At the SCAN0 level, Na2S2Se2SiZn (Fmm2) ((010) biaxial strain, ε = +2.4%) shows a calculated smallest direct gap of 3.434 eV. According to DFT (PBEsol), Al2NP (P-4m2) has a volume of 14.7 Å³ per atom. According to r2SCAN+rVV10, ordered MoS1.25Se0.75 (Pm) has a formation energy of -0.81 eV per atom. According to r2SCAN meta-GGA, MgO (Fm-3m) (+2.4% biaxial strain in the (110) plane) has a calculated smallest direct gap of 5.207 eV. In experiments on unstrained MgO (rock-salt, Fm-3m), the band gap is 7.8 eV (approximate). According to MS0, rubidium carbodiimide (C2/m) has a volume of 21.0 Å³ per atom. According to HSE06 hybrid DFT, Hf2W2N3 (Imm2) (remark: doubtful: it includes the strain energy of another functional's geometry) has a formation energy of -0.77 eV per atom. At the r2SCAN meta-GGA level, GeK2MgO4 (I-4) shows a density of 3.216 g/cm³, a mean distance to the nearest neighbour of 2.027 Å, a lattice constant a of 5.666 Å, a lattice constant c of 7.691 Å and a mean distance from the Mg site to its 4 nearest neighbours of 1.947 Å. At the r2SCAN meta-GGA level, Au4CaPd6Y (Immm) shows a density of states within about 0.4 eV of the Fermi level of 0.463 states/eV per atom and a highest zone-centre vibration of the computed cell of 258.5 cm⁻¹. At the DFT (PBEsol) level, AgGaSnO4 (I-4) shows a shear modulus (Hill average) of 13.65 GPa, a Young's modulus (Hill average) of 37.92 GPa, an elastic constant C11 of 68.06 GPa, an elastic constant C12 of 53.24 GPa and an elastic constant C13 of 51.41 GPa. At the r2SCAN meta-GGA level, AlAs2Ga3P2 (Pmm2) shows a longest distance from Ga to its first shell of neighbours of 2.438 Å. According to SG4, CdSSeZn (Pmm2) (remark: without LO-TO splitting) has a highest zone-center phonon of 270 cm⁻¹. At the vdW-DF3-opt1 level, AlBCu2Se4 (I-4) shows a formation energy of -0.36 eV per atom. At the r2SCAN meta-GGA level, InAl3P3Bi (P3m1) shows a volume of 24.4 Å³ per atom. At the MACE-MPA-0 (machine-learned potential) level, Fe3MnTa2 (R-3m) shows a formation energy of -0.21 eV per atom. According to r2SCAN meta-GGA, BiInS3 (P21/m) ((010) biaxial strain, ε = +0.8%) has a volume of 26.1 Å³ per atom. At the PET-OMAD-S (machine-learned potential) level, Al9Mo2Nb (Fmmm) shows a volume of 15.1 Å³ per atom. At the HLE16 level, FrK4Br5 (Immm) (+3.6% uniaxial strain along [010], other dimensions held) shows a calculated smallest direct gap of 6.204 eV. According to LC-ωPBE+SOC, Al5As3In2Sb4 (R3m) (3 GPa) has a calculated smallest direct gap of 5.523 eV. At the DD-RSH-CAM+SOC level, Pb4SnS4Se (R3m) (remark: doubtful: the gap is so narrow that the bands may be crossed or inverted) shows a calculated band gap of 0.11 eV. According to DFT (PBEsol), cadmium metavanadate (C2/m) has a lowest optical phonon at the zone centre (negative if imaginary) of 98.95 cm⁻¹, a mean electronic relative permittivity of 4.660 and a long-wavelength refractive index (mean over directions) of 2.159. At the DFT (PBEsol) level, bismuth oxyselenide (I4/mmm) ((110) biaxial strain, ε = -1.5%) (remark: without LO-TO splitting) shows a highest zone-center phonon of 457 cm⁻¹. At the r2SCAN meta-GGA level, Ti4CO (P2/m) (remark: without LO-TO splitting) shows a highest zone-center phonon of 645 cm⁻¹. At the HSE06 hybrid DFT level, As3B3GaP (P3m1) shows a formation energy of -0.06 eV per atom. According to r2SCAN meta-GGA, GaAlB2P4 (Pm) has a calculated smallest direct gap of 0.959 eV. According to r2SCAN+D3(BJ), POBr (P4/nmm) has a density of 4.363 g/cm³, a mean distance to the nearest neighbour of 2.301 Å, a lattice constant a of 3.436 Å, a lattice constant c of 8.181 Å and a mean distance from the P site to its 4 nearest neighbours of 2.009 Å. According to r2SCAN meta-GGA, AlAs3In5Sb3 (P3m1) has a lowest optical phonon at the zone centre (negative if imaginary) of 25.32 cm⁻¹, a mean lattice thermal conductivity at 300 K of 8.955 W/(m K), a lattice thermal conductivity across the c axis at 300 K of 10.19 W/(m K) and a mean lattice thermal conductivity at 300 K with a single isotope of each element of 8.979 W/(m K). According to HSEsol, Ba2SnGe (Amm2) (remark: without LO-TO splitting) has a highest zone-center phonon of 172 cm⁻¹. According to r2SCAN meta-GGA, MgNZr2 (R-3m) has a density of states within about 0.2 eV of the Fermi level of 0.638 states/eV per atom, a mean Fermi velocity of 3.221 10⁵ m/s, a Drude plasma energy (mean over directions) of 3.566 eV, a Drude plasma energy (in the basal plane) of 3.710 eV, a Drude plasma energy (along c) of 3.258 eV and a resistivity times mean free path, ρλ (mean over directions) of 15.51 10⁻¹⁶ Ω m². According to RPA@r2SCAN, Ag3Zn (I4/mmm) has a formation energy of -0.04 eV per atom. According to DSH, CaCd2P2 (P-3m1) has a calculated band gap of 1.49 eV. When CaCd2P2 (P-3m1) is measured, the band gap is 1.58 eV (powder, photoluminescence). According to HSE06 hybrid DFT, B11 AuTi (remark: doubtful: it includes the strain energy of another functional's geometry) has a formation energy of -0.44 eV per atom. At the DD-PBE0 level, Ag2CdSe3SiTe (Cm) ((100) biaxial strain, ε = -1.5%) shows a calculated smallest direct gap of 1.124 eV.